Simulation summary

VW3O8 (Immm); PBEsol; V/N 10.8 Å³ per atom
akimotoite (magnesium metasilicate), -1.5% axial strain in the [11̄00] direction; HSE06; ⟨ε⊥⟩ 0.368 %
AuCuCoSn (Ama2); r2SCAN; V/N 15.5 Å³ per atom
Ca₂Ir₄ZnSi₃ (P4̄m2), in the Ca₂Ir₄ZnGe₃ lattice; PBEsol; C33 180.6 GPa; C44 46.00 GPa; ν_VRH 0.319; longitudinal wave velocity of the polycrystalline aggregate 4.520 km/s; transverse acoustic velocity vT in polycrystalline form 2.332 km/s; Debye temperature from elastic constants 298.8 K
TiMoMn₄ (F4̄3m), +0.8% equibiaxial strain in (001); PBEsol; V/N 12.2 Å³ per atom
ordered GaTe₀.₅Se₀.₅ (P6̄m2); evGW0@r2SCAN; calculated direct gap Eg,dir 1.419 eV [measured: GaTe0.5Se0.5 (alloy, monoclinic, C2/m): band gap 1.8 eV (nanostructure, photoluminescence)]
SnPbGe₄Si₁₀ (Amm2); r2SCAN; maximum first-shell bond length around lead 2.614 Å
Ti₃Au₂In (P4/mmm); LDA (remark: doubtful); maximum site-projected spin moment 0.000 μB
TiWMoCo (Imm2); LDA; magnetic moment 0.00 μB/atom
Co₆NiSn₂Si₂ (P3m1), in the Co₆NiGe₂Si₂ lattice; r2SCAN; average nearest-neighbor distance 2.309 Å; average Sn-site bond length (first coordination sphere) 2.565 Å
HgPbS (P3m1); HSE06; calculated band gap 0.58 eV
Na₂MgGeS₄ (I4̄2m); HSE06; calculated direct gap Eg,dir 3.790 eV; harmonic average of the effective mass of holes over crystal directions 1.011 m0
CsScMnCl₆ (P312); PET-OMat-S (machine-learned potential); lowest optical-branch frequency at the BZ center (negative for an imaginary mode) 42.82 cm⁻¹
Pb₄Zn₃Te₇ (R3m); PBEsol; electronic density of states near the Fermi level (within about 0.4 eV) 0.204 states/eV per atom
chalcopyrite silver gallium ditelluride; HSE06; calculated direct gap Eg,dir 1.188 eV [measured: band gap 1.32 eV (chalcopyrite, 298 K, direct)]
PbSn₂Mg₂Te₅ (I4mm); r2SCAN; formation energy -0.56 eV/atom